Computed values

NbMn₆Ge₆ (P6/mmm) | DFT (r2SCAN) | formation enthalpy: -0.2 eV/atom
RbNaCu₂O₄ (P2₁/m) | r2SCAN+rVV10 | G: 18 GPa | Young's modulus of elasticity: 47 GPa
InCr₃Se₂S₄ (Imm2) | DFT (r2SCAN) (remark: the magnetic order is undecided) | net magnetic moment μ: 0.9 μ_B/atom
ScRh₂Sb (Fm3̄m) | DFT (PBE) | mean atomic volume: 17 Å^3/atom
SrMgSiSe₄ (Ama2) | DFT (PBE) | net magnetic moment μ: 0.0 μ_B/atom
ThRu₂B₂ (Fddd) | DFT (PBE) | crystal density: 10.12 g/cm3 | energy relative to competing phases: -28 meV atom⁻¹ | cohesive energy Ec: 7.03 eV/atom | DOS at EF: 0.31 per eV per atom
CuMg2CrSe4 (Cmmm) | r2SCAN+rVV10 | crystal density: 5.29 g/cm3 | energy relative to competing phases: 95 meV atom⁻¹ | cohesive energy Ec: 3.74 eV/atom
Ba₂Mg₃As₂Te₂ (P2/m) | DD-r2SCANH with spin-orbit coupling | excess of the smallest direct bandgap over the fundamental bandgap at the DD-r2SCANH level: 0.00 eV
Mg₂WN₃ (C2/c) | DFT (r2SCAN) | net magnetic moment μ: 0.0 μ_B/atom
Li₂AgPS₄ (I4̄2m) | DFT (r2SCAN) | crystal density: 2.93 g/cm3 | cohesive energy Ec: 3.46 eV/atom
KBaMn₄P₄ (P4/mmm) | DFT (r2SCAN) | mean atomic volume: 21 Å^3/atom
Ni₃Pt₃GeSi₂ (P6̄2m), no spin | DFT (r2SCAN) | calculated electronic band gap: 0.0 eV
BeCN₂ (Cm) | r2SCAN+rVV10 | formation enthalpy: -0.5 eV/atom
Ca₂Pd₉B₆ (P6/mmm) | DFT (r2SCAN) | crystal density: 7.41 g/cm3 | cohesive energy Ec: 4.88 eV/atom | DOS at EF: 0.24 per eV per atom
palladium(II) metaarsenate (P3̄1m) | DFT (r2SCAN) | largest atom-resolved magnetic moment: 1.37 Bohr magnetons [experiment: ordered moment 1.92 μB (for Pd, 5 K, neutron powder diffraction)]
MgZrPt2 (P4/mmm) | DFT (r2SCAN) | net magnetic moment μ: 0.0 μ_B/atom